We ran r²SCAN on rhombohedral KInS2 in R-3m, no. 166 and found that its mass density is 3.77 g/cm3, its energy above the lowest-energy combination of other phases is 34 meV per atom and its atomisation energy per atom is 3.42 eV atom⁻¹.

We ran PBE on rhombohedral Li2AlB2F2 in R3m, no. 160 and found that its mean atomic volume is 9.6 Å³ per atom.

When rhombohedral K4ZnP2 in R-3m, no. 166 is calculated with r2SCAN+rVV10, the mass density is 2.01 g/cm3, the energy above the lowest-energy combination of other phases is -60 meV per atom and the atomisation energy per atom is 2.30 eV atom⁻¹.

When ScNbMn2Ge2 in Pmn21 is calculated with PBE, the maximum local magnetic moment is 2.66 μ_B, the saturation magnetic polarisation J_s is 0.00 T, the Fermi-level spin polarization magnitude is 0.0 % and the FM stabilisation energy against the most favourable competing order is -44 meV per magnetic atom.

When VFe4AlSi2 in P4/mmm is calculated with r²SCAN, the mean atomic volume is 10.7 Å³ per atom.

We ran HSE06 on cubic Cs2MgSn4 in F-43m, no. 216 and found that its calculated E_gap is 1.13 eV.

We ran r2SCAN+rVV10 on montroydite (mercuric oxide) in Pnma, no. 62 and found that its mean atomic volume is 17.0 Å³ per atom. In experiments on HgO (Pnma), the volume is 16.07 Å³/atom (diffraction).

We ran HSE06 on trigonal Pb2TeBr2 in P-3m1, no. 164 and found that its calculated E_gap is 2.24 eV.